Y3LuCo4C4 (#121) / BEEF-vdW / density of states within about 0.4 eV of the Fermi level 0.655 states/eV per atom / spin polarisation near the Fermi level -29.93 % / largest spin moment on one atom 0.522 μB / energy of mixing from YCoC and LuCoC in the P42/mmc structure 0.951 meV/atom
SrMgSn3 (#119) / GGA-PBEsol / lowest optical phonon at the zone centre (negative if imaginary) 54.06 cm⁻¹
ZrSi (#221) / HSE / calculated band gap 0.00 eV [experiment: ZrSi (B27, Pnma): band gap = 0 eV (metallic, no gap)]
Cu2TlGaSe4 (#121) / HSE (remark: doubtful: the gap is so narrow that the bands may be inverted) / hole mass (harmonic mean over directions) 0.121 m_e
In2AsBi (I-42d) / GAM / lowest optical phonon at the zone centre (negative if imaginary) 34.86 cm⁻¹
famatinite-type Cu3SbSe4 / HSE (remark: doubtful: it includes the strain energy of another functional's geometry) / formation energy -0.27 eV per atom [experiment: formation enthalpy = -178.6 kJ/mol, or -0.2314 eV/atom (powder, 298 K, EMF)]
Zr3TiS8 (R-3m) / HSE (remark: doubtful: it includes the strain energy of another functional's geometry) / energy of mixing from TiS2 and ZrS2 in the Fd-3m structure 10.05 meV/atom
LaTaO4 (#88), +1.2% biaxial strain in the (001) plane / GGA-PBEsol / energy relative to the unstrained cell 3.125 meV/atom / mean in-plane stress, positive in tension 2.960 GPa
ordered Hf0.5Zr0.5MoSi (#107) / HSE (remark: without LO-TO splitting) / highest zone-center phonon frequency 366 cm⁻¹
SbAsP6 (#146) / r2SCAN-L / calculated band gap 1.05 eV
SrCdSSe (#160) / HSE / calculated smallest direct gap 2.729 eV
BaSr4N2Te2 (#12) / GGA-PBEsol / elastic Debye temperature 196.6 K
L10 CoPt (P4/mmm), +1.2% uniaxial strain along [110] / BLYP / net magnetic moment 1.14 μB per atom [experiment: unstrained CoPt (P4/mmm): net moment = 1.2 μB/atom]
RbNa2Sc3S6 (Cm) / r²SCAN / lowest optical phonon at the zone centre (negative if imaginary) 90.78 cm⁻¹
AlBiO4 (#152) / vdW-DF2 / formation energy -1.81 eV per atom
PtAlO2 (R-3m) / GGA-PBEsol / elastic constant C33 729.5 GPa / elastic constant C44 69.22 GPa / Poisson's ratio (Hill average) 0.287 / longitudinal speed of sound in a polycrystal 6.181 km/s / transverse speed of sound in a polycrystal 3.379 km/s / elastic Debye temperature 515.3 K
Mo3Rh (#194), on the lattice of Ru3Rh / r²SCAN / calculated band gap 0.00 eV
SrAu2O2 (I41/amd) / HSE (remark: without LO-TO splitting) / highest zone-center phonon frequency 562 cm⁻¹
Li4IrCu (#97) / GGA-PBEsol / volume 15.3 Å³ per atom
MgHg2Sn2Se5 (#160) / PET-OMat-S (machine-learned potential) / lowest optical phonon at the zone centre (negative if imaginary) -37.94 cm⁻¹
F (#176), at 2 GPa / GW (G₀W₀@PBEsol) / calculated band gap 10.28 eV
Ca3GeS4 (#25) / HSE / calculated smallest direct gap 1.630 eV
HfGeO4 (#113) / r²SCAN / density 7.997 g/cm³ / mean distance to the nearest neighbour 1.928 Å / lattice constant a 4.618 Å / lattice constant c 6.137 Å / mean distance from the Hf site to its 6 nearest neighbours 2.073 Å
Mg2WO5 (Cmcm) / r2SCAN0 / calculated smallest direct gap 5.291 eV